Cd2Zn3S4Se (space group R3m), -1.2% biaxial strain in the (0001) plane
functional: DFT-PBEsol
volume: 21.6 Å³ per atom

Sr₂Pd₂In (space group No. 15)
functional: DFT-r2SCAN
density of states within about 0.2 eV of the Fermi level: 0.372 states/eV per atom

CuO (space group No. 131), in the unit cell of AgO
functional: HSEsol
calculated band gap: 0.00 eV

Sc₅Ni₄Si₆ (space group No. 71)
functional: DFT-PBE
magnetic moment: 0.00 μB per atom

Sr₂ZrTiO₆ (space group No. 99), P = 4 GPa
functional: DFT-PBEsol
electron effective mass: 0.60 electron masses

ordered GaSe₀.₇₅S₀.₂₅ (space group No. 156), (0001)-plane biaxial strain: -3%
functional: r²SCAN+D3(BJ)
strain normal to the (0001) plane: 1.508 %

L12 PtAu3 (space group Pm-3m), +1% uniaxial strain along [111]
functional: DFT-r2SCAN
volume: 17.0 Å³ per atom

AgCu₂In (space group No. 123)
functional: DFT-PBE
formation energy: 0.05 eV per atom

InAl₂ (space group No. 164)
functional: DFT-PBEsol
density of states within about 0.2 eV of the Fermi level: 0.429 states/eV per atom
mean Fermi velocity: 13.61 10⁵ m/s
elastic constant C11: 82.88 GPa
elastic constant C12: 49.26 GPa
elastic constant C13: 40.04 GPa
elastic constant C33: 78.90 GPa

Na2GeO3 (space group Cmc21)
functional: DFT-PBEsol
density: 3.314 g/cm³
mean distance to the nearest neighbour: 1.931 Å
lattice constant a: 10.88 Å
lattice constant b: 6.251 Å
lattice constant c: 4.911 Å
mean distance from the Ge site to its 4 nearest neighbours: 1.776 Å
measured: density 3.31 g/cm³ (295 K), a = 10.85, b = 6.21, c = 4.91 Å (diffraction, on the paper's own axes)

HfPtS4 (space group P2/m)
functional: GW (G₀W₀@LDA)
remark: doubtful: the step to a band edge, which was taken from another method's bands, may not hold here
calculated smallest direct gap: 1.421 eV

ordered PbS₀.₅Se₀.₅ (space group No. 123), P = 1 GPa
functional: PBE+SOC
remark: doubtful: the gap is so narrow that the bands may be crossed or inverted
calculated band gap: 0.02 eV
measured: PbS0.5Se0.5 (alloy, Fm-3m) at ambient pressure: band gap 0.33 eV (300 K)